First-principles data

With r²SCAN, we obtain for TmCoGe₂ in No. 63 a volume of 17.0 Å³/atom.
Calculations on BaY2NiO5 in Immm with r2SCAN+U+rVV10 yield a volume of 13.6 Å³/atom. As measured, it has a volume of 13.63 Å³/atom (294 K, diffraction).